Calculated properties

cubic CdMn7O12
functional: r²SCAN
atomic volume: 9.9 A^3/atom

tetragonal La2O2Te (lanthanum oxytelluride) (I4/mmm, No. 139)
functional: r²SCAN
atomic volume: 22.5 A^3/atom
lab value: volume = 22.13 Å³/atom (diffraction)

rhombohedral Th2 Y3 (R-3m, No. 166)
functional: optB86b-vdW
atomic volume: 31.5 A^3/atom

hexagonal B1 Si2 Ti6 (P-62m, No. 189)
functional: r²SCAN
atomic volume: 14.6 A^3/atom
lab value: volume = 14.86 Å³/atom (diffraction)

orthorhombic Mg4 Pd1 Y1 (Cmcm, No. 63)
functional: r²SCAN
atomic volume: 22.6 A^3/atom

InZrS2 (P-3m1)
functional: r²SCAN
atomic volume: 23.4 A^3/atom

monoclinic Bi5 S7 (C2/m, No. 12)
functional: r²SCAN+rVV10
atomic volume: 25.7 A^3/atom

V3W2O12 (Pbcn)
functional: r²SCAN+U
atomic volume: 15.9 A^3/atom